Simulation summary

SCAN gives wurtzite BP in P63mc (+2.4% biaxial strain in the (11-20) plane, other dimensions held) a hole mass (harmonic mean over directions) of 0.355 m_e, an energy relative to the unstrained cell of 17.51 meV/atom and a mean in-plane stress, positive in tension of 10.47 GPa.

PW91 predicts that titanium nitride (at 4.5 GPa) has a density of states within about 0.2 eV of the Fermi level of 0.422 states/eV per atom, a mean Fermi velocity of 7.018 10⁵ m/s, a Drude plasma energy (mean over directions) of 7.726 eV and a resistivity times mean free path, ρλ (mean over directions) of 5.998 10⁻¹⁶ Ω m². As measured, TiN (Fm-3m) at ambient pressure has a plasma energy of 7 eV.

DFT (PBEsol) gives beryllium carbide in Fm-3m (+3% biaxial strain in the (001) plane, other dimensions held) a computed smallest direct gap of 3.562 eV.

DFT (PBEsol) predicts that AgCd intermetallic in Pm-3m (at 6 GPa) has a lattice constant a of 3.249 Å, a density of 10.67 g/cm³, a mean distance to the nearest neighbour of 2.813 Å, a shortest distance from Ag to its first shell of neighbours of 2.813 Å, a longest distance from Ag to its first shell of neighbours of 2.813 Å and a change in volume of -5.182 %. In the lab, AgCd (β', B2, Pm-3m) at ambient pressure shows a = 3.33 Å (phase below 210 °C).

PET-OMat-S (machine-learned potential) predicts that CsCl-type TiRu (+1% biaxial strain in the (110) plane) has a lowest optical phonon at the zone centre (negative if imaginary) of 202.3 cm⁻¹.

DFT (PBEsol) gives the indium aluminum phosphide In2AlP3 in I-4m2 an elastic constant C33 of 102.3 GPa, an elastic constant C44 of 47.29 GPa, a Poisson's ratio (Hill average) of 0.289, a Vickers hardness (empirical estimate) of 5.420 GPa, a longitudinal speed of sound in a polycrystal of 5.432 km/s and a transverse speed of sound in a polycrystal of 2.959 km/s.

DFT (PBEsol) gives α-beryllium sulfate a volume of 12 Å³/atom. In experiments on it, the volume is 11.59 Å³/atom (diffraction).

DFT (PBEsol) gives the tin antimonide Sn3Sb2 in P-3m1 a computed band gap of 0.0 eV. Measurements on Sn3Sb2 (phase not stated) find a band gap of 0 eV (a metal, no gap).

DFT (PBEsol) predicts that rock-salt SrO in Fm-3m has a bulk modulus of 94 GPa. As measured, SrO (Fm-3m) has a bulk modulus of 88 GPa (rocksalt, adiabatic).

DFT (LDA) predicts that the cobalt nickel silicide CoNiSi2 in P4/mmm has a volume of 10 Å³/atom.

DFT (PBEsol) gives B2AsSb in P-4m2 (+1% biaxial strain in the (100) plane) a computed smallest direct gap of 0.747 eV.

WC+SOC predicts that the indium aluminum arsenide In2AlAs3 in P-3m1 has a density of states within about 0.2 eV of the Fermi level of 0.497 states/eV per atom.

DFT (PBEsol) predicts that antifluorite Na2Se in Fm-3m (+1% biaxial strain in the (001) plane) has a density of 2.627 g/cm³, a mean distance to the nearest neighbour of 2.949 Å, a shortest distance from Na to its first shell of neighbours of 2.949 Å, a longest distance from Na to its first shell of neighbours of 2.949 Å and a strain normal to the (001) plane of -0.645 %. Measurements on unstrained Na2Se (Fm-3m) find a density of 2.625 g/cm³ (283 K).

DFT (PBEsol) predicts that the mercury zinc selenide Hg2ZnSe3 in P3m1 (remark: without LO-TO splitting) has a highest zone-center phonon frequency of 213 cm-1.

PBE+D3(BJ) predicts that GaAlPSb in Pmm2 (-1.2% uniaxial strain along [010]) has a volume of 24 Å³/atom.

DFT (LDA) predicts that the strontium magnesium nitride SrMg2N2 in P-3m1 has a hole mass (harmonic mean over directions) of 0.437 m_e.

PET-MAD-S 1.6 (machine-learned potential) gives RuIrPtCu intermetallic in P3m1 an elastic constant C44 of 70.16 GPa, a Poisson's ratio (Hill average) of 0.305, a longitudinal speed of sound in a polycrystal of 4.780 km/s, a transverse speed of sound in a polycrystal of 2.530 km/s and an elastic Debye temperature of 350.6 K.

DFT (PBE) gives the calcium zinc nitride Ca2ZnN2 in I4/mmm (at 4 GPa) a volume of 16 Å³/atom. As measured, Ca2ZnN2 (I4/mmm) at ambient pressure has a volume of 16.26 Å³/atom (diffraction).

B3LYP gives zinc-blende copper(I) bromide (at 1 GPa) a computed smallest direct gap of 1.908 eV. In the lab, CuBr (F-43m) at ambient pressure shows a band gap of 3.07 eV (1.6 K).

DFT (LDA) predicts that CdZn2Se3 in I-4m2 has a formation energy of -0.6 eV/atom.

DFT (PBEsol) predicts that rock-salt zirconium carbide in Fm-3m has a density of states within about 0.2 eV of the Fermi level of 0.153 states/eV per atom, a mean Fermi velocity of 5.633 10⁵ m/s, a Drude plasma energy (mean over directions) of 3.211 eV and a resistivity times mean free path, ρλ (mean over directions) of 30.50 10⁻¹⁶ Ω m².

DFT (PBEsol) predicts that ordered ZnS0.5Te0.5 in P3m1 (at 0.5 GPa) has a volume of 23 Å³/atom.

DFT (PBEsol) gives Hf2Si in I4/mcm (remark: doubtful) a resistivity from phonons at 300 K (in the basal plane) of 34.05 μΩ cm and a resistivity from phonons at 300 K (along c) of 13.56 μΩ cm.

PBE+D3 gives wurtzite zinc sulfide in P63mc a mean electron effective mass of 0.18 m_e. Measurements on it find an electron mass of 0.28 m_e (experimental value quoted from Madelung's 1992 compilation).

DFT (PBEsol) predicts that Ru2Pt in P-3m1 has an elastic Debye temperature of 455.4 K.

PBE0 gives TiSiC2 in R3m (+2% biaxial strain in the (0001) plane) a computed band gap of 2.8 eV.

PET-OMAD-S (machine-learned potential) predicts that TiCu2Pt intermetallic in Fm-3m has a lowest optical phonon at the zone centre (negative if imaginary) of 163.0 cm⁻¹.

PET-OMAD-S (machine-learned potential) gives tetragonal rutile tin dioxide a mean lattice thermal conductivity at 300 K of 36.72 W/(m K), a lattice thermal conductivity across the c axis at 300 K of 30.75 W/(m K), a lattice thermal conductivity along the c axis at 300 K of 48.66 W/(m K) and a mean lattice thermal conductivity at 300 K with a single isotope of each element of 38.70 W/(m K). Experimentally, it has a thermal conductivity of 30.3 W/(m K) (ceramic, 311 K, 98% SnO2, bulk density 6.62 g/cm3), a thermal conductivity of 55 W/(m K) (rutile, in the basal plane) and a thermal conductivity of 98 W/(m K) (along c, 300 K).

rSCAN predicts that ScRh intermetallic in R-3m has a volume of 17 Å³/atom. In experiments on ScRh (Pm-3m), the volume is 16.45 Å³/atom (diffraction).

PET-MAD-S 1.6 (machine-learned potential) gives PtRu3 in Pmmm a formation energy of 0.1 eV/atom.

DFT (PBEsol) predicts that the scandium yttrium aluminum nitride ScYAlN3 in P3m1 (remark: without LO-TO splitting) has a highest zone-center phonon frequency of 659 cm-1.

DFT (PBEsol) gives CrB-type nickel monoboride (at 12 GPa) a volume of 8 Å³/atom. Experiment gives NiB (Cmcm) at ambient pressure a volume of 8.02 Å³/atom (diffraction).